Calculated properties

GaS (space group #166), Zn dopant on a S site (Zn$_{\mathrm{S}}$), 1 in 14 by HSE06 hybrid DFT → calculated largest eigenvalue gap in the neighborhood of the Fermi level 0.779 eV, calculated energy separation between the highest filled and lowest empty states 0.189 eV; vs experiment: GaS (3-layer polytype, R-3m): band gap 2.55 eV (film, room-temperature photoluminescence)